Task: estimate the PET-OMAD-S+D3(BJ) (machine-learned potential) result for ordered In0.5Ga0.5P0.5As0.5 (P3m1).
Answer: cell volume per atom 23.3 Å^3/atom

Task: estimate the PET-OMAD-S (machine-learned potential) result for ordered Hg0.75Zn0.25S0.5Se0.5 (Pmm2).
Answer: cell volume per atom 25.3 Å^3/atom

As measured, Zr (Im-3m) has a volume of 23.72 Å³/atom (diffraction).
Task: estimate the EAM (force field) result for fcc Zr.
Answer: cell volume per atom 23.3 Å^3/atom

Task: estimate the DFT (r2SCAN) result for K4CdAsP (R3m).
Answer: cell volume per atom 37.3 Å^3/atom